According to r2SCAN, orthorhombic Zr5Bi (No. 65) has a formation energy of -0.2 eV/atom.
According to r2SCAN+rVV10, alpha-Cu3V2O8 (P-1) has a bulk modulus of 82 GPa. As measured, it has a bulk modulus of 52 GPa (high-pressure synchrotron X-ray diffraction).